First-principles data

DyPtAuIn (F-43m)
functional: DFT-PBE
modulus of elasticity in shear: 19.5 GPa
Young's modulus of elasticity: 55 GPa

Li2TiS3 (C2/m)
functional: DFT-PBE
modulus of elasticity in shear: 33 GPa
Young's modulus of elasticity: 81 GPa

LuTa2VB8 (P6/mmm)
functional: DFT-r2SCAN
modulus of elasticity in shear: 242 GPa
Young's modulus of elasticity: 560 GPa

rhombohedral NaCsO (R-3m)
functional: r2SCAN+rVV10
modulus of elasticity in shear: 10.3 GPa
Young's modulus of elasticity: 26.4 GPa

D022 VPt3 (I4/mmm)
functional: DFT-r2SCAN
modulus of elasticity in shear: 118 GPa
Young's modulus of elasticity: 308 GPa

cubic Ru3GdC (Pm-3m)
functional: DFT-r2SCAN
modulus of elasticity in shear: 130 GPa
Young's modulus of elasticity: 327 GPa

monoclinic OsSbSe (P2_1/c)
functional: DFT-r2SCAN
modulus of elasticity in shear: 98 GPa
Young's modulus of elasticity: 241 GPa

Al2CO (Pna21)
functional: DFT-r2SCAN
modulus of elasticity in shear: 92.3 GPa
Young's modulus of elasticity: 233 GPa

Th3P4-type Ce3S4
functional: DFT-PBE
modulus of elasticity in shear: 36 GPa
Young's modulus of elasticity: 92 GPa

monoclinic OsFeTe4 (P2/m)
functional: DFT-r2SCAN
modulus of elasticity in shear: 80.8 GPa
Young's modulus of elasticity: 195 GPa

triclinic Sn3In4O12 (P-1)
functional: DFT-r2SCAN
modulus of elasticity in shear: 71 GPa
Young's modulus of elasticity: 190 GPa

tetragonal Au3Mg (I4/mmm)
functional: DFT-PBE
modulus of elasticity in shear: 32 GPa
Young's modulus of elasticity: 87 GPa

TaPt2 (Immm)
functional: DFT-r2SCAN
modulus of elasticity in shear: 112 GPa
Young's modulus of elasticity: 297 GPa

cubic HgY3N (Pm-3m)
functional: DFT-r2SCAN
modulus of elasticity in shear: 71 GPa
Young's modulus of elasticity: 171 GPa

Na3AlF6 (P21/c)
functional: DFT-r2SCAN
modulus of elasticity in shear: 32.2 GPa
Young's modulus of elasticity: 82 GPa
lab value: shear modulus = 27 GPa (polycrystal, 99.5% dense, resonance frequency and static compression), Young's modulus = 68 GPa (polycrystal, 99.5% dense, resonance frequency and static compression)

tetragonal NiSb2O6 (nickel antimonate) (P4_2/mnm)
functional: DFT-r2SCAN
modulus of elasticity in shear: 102 GPa
Young's modulus of elasticity: 262 GPa